DFT results

As measured, Ga2S3 (Cc) has a highest zone-centre phonon of 407 cm⁻¹ (powder, Raman scattering). At the r²SCANh level, hexagonal Ga2S3 (space group P61) (remark: without LO-TO splitting) shows a highest zone-center phonon of 413 cm-1. According to r²SCANh, LN-type O<sub>3</sub>SnZn (remark: without LO-TO splitting) has a highest zone-center phonon of 721 cm-1. At the HSE06 hybrid DFT level, n = 3 Ruddlesden–Popper O<sub>10</sub>Sr<sub>4</sub>Ti<sub>3</sub> (remark: without LO-TO splitting) shows a highest zone-center phonon of 748 cm-1. According to r²SCANh, As<sub>2</sub>B<sub>3</sub>Li<sub>3</sub>O<sub>9</sub> (space group #14) (remark: without LO-TO splitting) has a highest zone-center phonon of 1584 cm-1. At the r2SCAN meta-GGA level, LiMnO<sub>4</sub>Ti (space group #95) (remark: without LO-TO splitting) shows a highest zone-center phonon of 682 cm-1. At the r²SCAN+U level, Cu<sub>2</sub>O<sub>8</sub>Ti<sub>3</sub> (space group #12) (remark: without LO-TO splitting) shows a highest zone-center phonon of 707 cm-1. At the r²SCAN+rVV10 level, S<sub>2</sub>Sb<sub>2</sub>Te (space group #160) (remark: without LO-TO splitting) shows a highest zone-center phonon of 251 cm-1. According to r²SCANh, O<sub>10</sub>Sc<sub>2</sub>Se<sub>3</sub> (space group #14) (remark: without LO-TO splitting) has a highest zone-center phonon of 985 cm-1. At the B3LYP level, ordered Mg<sub>0.5</sub>Zn<sub>0.5</sub>O (space group #156) (remark: without LO-TO splitting) shows a highest zone-center phonon of 541 cm-1. Experimentally, Ba3O13V4 (C2/c) has a highest zone-centre phonon of 967 cm⁻¹ (powder, nanostructure, Raman). According to r²SCANh, Ba<sub>3</sub>O<sub>13</sub>V<sub>4</sub> (space group #15) (remark: without LO-TO splitting) has a highest zone-center phonon of 991 cm-1. At the r²SCANh level, ordered LiSn<sub>0.5</sub>Si<sub>0.5</sub>S<sub>2</sub> (space group #121) (remark: without LO-TO splitting) shows a highest zone-center phonon of 519 cm-1. According to r²SCAN+U, Fe<sub>5</sub>O<sub>16</sub>P<sub>4</sub> (space group #2) (remark: without LO-TO splitting) has a highest zone-center phonon of 1175 cm-1. At the HSE06 hybrid DFT level, Er<sub>2</sub>O<sub>12</sub>S<sub>3</sub> (space group #60) (remark: without LO-TO splitting) shows a highest zone-center phonon of 1305 cm-1. According to r2SCAN meta-GGA, Ag<sub>2</sub>GeHgS<sub>4</sub> (space group #7) (remark: without LO-TO splitting) has a highest zone-center phonon of 377 cm-1. According to HSE06 hybrid DFT, orthorhombic Al<sub>2</sub>Mo<sub>3</sub>O<sub>12</sub> (remark: without LO-TO splitting) has a highest zone-center phonon of 1067 cm-1. At the r2SCAN meta-GGA level, wurtz-stannite CdLi<sub>2</sub>S<sub>4</sub>Sn (remark: without LO-TO splitting) shows a highest zone-center phonon of 397 cm-1. At the r²SCANh level, Bi<sub>2</sub>O<sub>6</sub>Te (space group #14) (remark: without LO-TO splitting) shows a highest zone-center phonon of 818 cm-1. According to PBE0, Ba<sub>2</sub>Hf<sub>3</sub>O<sub>8</sub> (space group #12) (remark: without LO-TO splitting) has a highest zone-center phonon of 669 cm-1. According to r²SCANh, BaCuS<sub>3</sub>Sm (space group #63) (remark: without LO-TO splitting) has a highest zone-center phonon of 322 cm-1. At the r²SCANh level, BiLaO<sub>3</sub> (space group #161) (remark: without LO-TO splitting) shows a highest zone-center phonon of 566 cm-1. According to HSEsol, defect chalcopyrite Ga<sub>2</sub>Te<sub>4</sub>Zn (remark: without LO-TO splitting) has a highest zone-center phonon of 223 cm-1. At the r²SCANh level, Ga2SiS (space group I-42d) (remark: without LO-TO splitting) shows a highest zone-center phonon of 418 cm-1. At the r2SCAN meta-GGA level, Cu<sub>2</sub>S<sub>2</sub>Se<sub>2</sub>SiZn (space group #5) (remark: without LO-TO splitting) shows a highest zone-center phonon of 479 cm-1. In the lab, Ga2O4Zn (Fd-3m) shows a highest zone-centre phonon of 706 cm⁻¹ (powder, Raman). At the r²SCANh level, cubic spinel Ga<sub>2</sub>O<sub>4</sub>Zn (remark: without LO-TO splitting) shows a highest zone-center phonon of 725 cm-1. At the r²SCANh level, Ca3Zn3Te2O12 (space group Ia-3d) (remark: without LO-TO splitting) shows a highest zone-center phonon of 781 cm-1. According to HSE06 hybrid DFT, BaC<sub>2</sub>Ca<sub>2</sub>F<sub>2</sub>O<sub>6</sub> (space group #63) (remark: without LO-TO splitting) has a highest zone-center phonon of 1626 cm-1. At the r²SCANh level, Ba<sub>2</sub>O<sub>6</sub>TeZn (space group #225) (remark: without LO-TO splitting) shows a highest zone-center phonon of 723 cm-1. At the r²SCANh level, PbTi3O7 (space group P21/m) (remark: without LO-TO splitting) shows a highest zone-center phonon of 842 cm-1. According to r²SCAN+rVV10, Cd<sub>2</sub>CuGaTe<sub>4</sub> (space group #121) (remark: without LO-TO splitting) has a highest zone-center phonon of 195 cm-1. According to HSE06 hybrid DFT, RaYInO₄ (space group Pca2₁) (remark: without LO-TO splitting) has a highest zone-center phonon of 658 cm-1. At the r2SCAN meta-GGA level, Ca<sub>3</sub>Nb<sub>2</sub>O<sub>8</sub> (space group #88) (remark: without LO-TO splitting) shows a highest zone-center phonon of 822 cm-1. At the r2SCAN meta-GGA level, orthorhombic AlGdO<sub>3</sub> (remark: without LO-TO splitting) shows a highest zone-center phonon of 746 cm-1.